Calculated properties

We ran DFT-r2SCAN on FeBa2F6 (space group #139) and found that its volume is 15.3 Å³ per atom. We ran DFT-r2SCAN on CsLiSe (space group P213) and found that its ΔE_f is -1.35 eV per atom. We ran r2SCAN+rVV10 on trigonal Ga2FeS4 and found that its density is 3.84 g/cm3. When Bi4HgLa2 (space group #115) is calculated with DFT-r2SCAN, the ΔE_f is -0.73 eV per atom. When ThBiY3Se5 (space group #65) is calculated with r2SCAN+rVV10, the mass fraction released as Se in the first step is 3.6 %. We ran DFT-r2SCAN on the (111) surface of ZrNbOs2 (space group Fm-3m) and found that its E_surf is 2.37 J/m2. We ran r2SCAN+rVV10 on NiBaTeO6 (space group #149) and found that its density is 5.47 g/cm3, its energy relative to competing phases is -40 meV/atom and its E_coh is 4.66 eV per atom. We ran DFT-r2SCAN on CsF (space group #216) and found that its shear elastic modulus is 2 GPa and its modulus of elasticity is 4 GPa. When CsF (NaCl structure, Fm-3m) is measured, the shear modulus is 9.61 GPa (polycrystal, 298 K, Voigt-Reuss-Hill average of single-crystal constants, from single-crystal elastic constants) and the Young's modulus is 25.41 GPa (polycrystal, 298 K, Voigt-Reuss-Hill average of single-crystal constants, from single-crystal elastic constants). When Cs2TiI6 (space group Fm-3m) is calculated with r2SCAN+rVV10, the ΔE_f is -1.33 eV per atom. We ran DD-r2SCANH with spin-orbit coupling on RbF (space group #160) and found that its DD-r2SCANH minimum direct gap minus fundamental gap is 0.09 eV. When TaK3Se4 (space group #215) is calculated with DFT-PBE, the volume is 65.7 Å³ per atom. When Ag3TlO3 (space group #15) is calculated with DFT-r2SCAN, the ΔE_f is -0.35 eV per atom. We ran DFT-r2SCAN on RuCs2H5 (space group #8) and found that its magnetization M is 0.00 μ_B/atom. We ran r2SCAN+rVV10 on Na4Ti11O24 (space group Amm2) and found that its volume is 12.6 Å³ per atom. When Pb2TiReO6 (space group Pmm2) is calculated with r2SCAN+U, the ΔE_f is -2.01 eV per atom. When elpasolite YNaK2F6 is calculated with DFT-r2SCAN, the K_0 is 42 GPa. When BC2P (space group #122) is calculated with DFT-r2SCAN, the ΔE_f is -0.11 eV per atom. We ran DFT-PBE on Lu2BaF8 (space group #119) and found that its volume is 17.2 Å³ per atom. We ran r2SCAN+rVV10 on HgKAs (space group #194) and found that its density is 6.01 g/cm3, its energy relative to competing phases is -40 meV/atom, its E_coh is 2.02 eV per atom and its total DOS at the Fermi energy is 0.03 per eV per atom. When Al2AuSrSi (space group #107) is calculated with DFT-PBE, the ΔE_f is -0.55 eV per atom. We ran DFT-HSE06 on HgAcCsTe3 (space group #63) and found that its calculated band gap is 1.83 eV. When AlMg4SbTe4 (space group #160) is calculated with DFT-HSE06, the calculated band gap is 2.10 eV. When Al3CoLi6 (space group #99) is calculated with DFT-PBE, the max. atomic moment is 0.52 Bohr magnetons, the magnetisation μ_0M is 0.03 T, the Fermi-level spin polarization magnitude is 10 % and the FM stabilisation energy against the most favourable competing order is 0.0 meV per magnetic atom. We ran DFT-r2SCAN on Ir6Rh2Ni24La5 (space group #191) and found that its ΔE_f is -0.26 eV per atom. We ran G₀W₀@HSE06 on wurtzite MnO (space group P63mc) (start: HSE06) and found that its bandgap from single-shot GW on top of HSE06 is 2.60 eV, its G0W0/HSE06 lowest spin-allowed direct bandgap is 2.64 eV, its splitting between majority- and minority-spin conduction band edges in HSE06-based G0W0 is 0.00 eV and its VBM spin splitting (G0W0, HSE06 starting point) is 0.00 eV. As measured, MnO (Fm-3m) has a band gap of 3.6 eV (298 K). We ran r2SCAN+U on FeHPO3 (space group Pnma) and found that its bulk modulus of elasticity is 79 GPa, its shear elastic modulus is 48 GPa and its modulus of elasticity is 120 GPa. We ran DFT-r2SCAN on Cu11Cs12O12 (space group #5) and found that its volume is 25.9 Å³ per atom. We ran r2SCAN+rVV10 on VNbK2N4 (space group #51) and found that its density is 3.71 g/cm3, its energy relative to competing phases is 37 meV/atom and its E_coh is 5.06 eV per atom. We ran r2SCAN+U on LiScVO4 (space group Imma) and found that its volume is 11.0 Å³ per atom. We ran DFT-PBE on NbCsTeO6 (space group #74) and found that its magnetization M is 0.00 μ_B/atom. When cubic antiperovskite K3OBr is calculated with DFT-r2SCAN, the volume is 28.0 Å³ per atom. When HBO2 (space group #19) is calculated with DFT-r2SCAN, the volume is 6.9 Å³ per atom. When HBO2 (P21/c) is measured, the volume is 8.88 Å³/atom (diffraction).